Simulation summary

- Ga4CaO7 (space group C2/c, No. 15): r2SCAN meta-GGA average volume per atom 13.5 Å³ per atom; vs experiment: volume = 13.36 Å³/atom (diffraction)
- (1 0 1)-oriented CdCu2SiSe2S2 surface (space group C2, No. 5), CdCu2SiSe2S2 termination above CdCu2SiSe2S2, from the bulk band edges: HSE06 hybrid DFT ionization energy 6.00 eV
- MgO, magnesium-site lithium neighboring magnesium-site lithium (Li_Mg–Li_Mg): PBE0 trap level Et − Ev (0/-) 0.97 eV, trap level Et − Ev (-/2-) 1.40 eV
- (1 0 0)-oriented AlYGeO5 surface (space group Pbam, No. 55), 2 O termination above Ge, 2 O, Y and Al2O2, from the bulk band edges: HSE06 hybrid DFT ionization energy 8.78 eV